According to SevenNet-0 (machine-learned potential), Ga<sub>3</sub>AlSe<sub>6</sub> (Cm) (remark: doubtful: it relaxed to a cell whose proportions differ from the given one's by over 8%) has a bulk modulus of 17 GPa.
At the vdW-DF-cx level, orthorhombic MgGeN2 (Pna21) (+1% biaxial strain in the (001) plane) shows a hole eff. mass (directional harmonic avg.) of 0.548 m₀.
At the r²SCAN level, willemite-II Si<sub>3</sub>N<sub>4</sub> (pressure: 15 GPa) shows an atomic volume of 9.1 Å^3/atom. In the lab, Si3N4 (P63/m) at ambient pressure shows a volume of 10.39 Å³/atom (150 K, diffraction).
According to PET-OMat-S+D3(BJ) (machine-learned potential), Cd<sub>2</sub>HgS<sub>3</sub> (I-4m2) has an atomic volume of 25.4 Å^3/atom.
According to HSE06@PBE, K2SnGeCl6 (Pm) (+1.5% biaxial strain in the (100) plane, other dimensions held) has a theoretical band gap E<sub>g</sub> of 3.88 eV.
At the LDA level, Sn<sub>7</sub>ZnO<sub>8</sub> (Cm) ([100] axis strained uniaxially by +2%) shows an effective mass of electrons of 0.46 m₀.
According to GGA-PBE, Al<sub>2</sub>Te<sub>3</sub> (P-3m1) has a near-Fermi-level density of states (DOS, window half-width ≈ 0.2 eV) of 0.342 states/eV per atom.
According to EAM (force field), Fe<sub>2</sub>Ni (P-3m1) has a relative energy vs. the Cmme polymorph of 55.56 meV/atom.
According to PBE0@PBE, Hf<sub>3</sub>ZrO<sub>8</sub> (I-42m) has a theoretical band gap E<sub>g</sub> of 7.09 eV.
According to GGA-PBE, Ba<sub>3</sub>Ti<sub>2</sub>ZrO<sub>9</sub> (Cmmm) ((001) biaxial strain, ε = -2.4%) has an atomic volume of 13.3 Å^3/atom.
According to GGA-PBEsol, BaSrTi<sub>2</sub>O<sub>6</sub> (Fm-3m) ([111] axis strained uniaxially by +3%) has a strain energy E<sub>s</sub> of 9.686 meV/atom and a uniaxial stress (tension positive) of 8.429 GPa.
At the GGA-PBEsol level, LaCuOS (P4/nmm) ((001) biaxial strain, ε = +2%) shows a wavenumber of the lowest-lying optical phonon at the Brillouin zone centre (negative if imaginary) of 60.73 cm^-1, a ⟨ε<sub>∞</sub>⟩ of 7.670 and an orientationally averaged refractive index in the long-wavelength limit of 2.769.
According to MACE-MPA-0 (machine-learned potential), GeSi2O6 (C222) (+2% uniaxial strain along [001]) has an atomic volume of 14.9 Å^3/atom.
At the vdW-DF-cx level, orthorhombic WTe<sub>2</sub> ([010], [100] shear strain component = +0.75%) shows a near-Fermi-level density of states (DOS, window half-width ≈ 0.4 eV) of 0.297 states/eV per atom.
According to rev-vdW-DF2, AuAlS2 (P4/mmm) has a bulk modulus of 99 GPa.
At the r2SCAN+rVV10 level, PdWS<sub>3</sub>Se (P3m1) (pressure: 3 GPa) shows a theoretical band gap E<sub>g</sub> of 0.00 eV.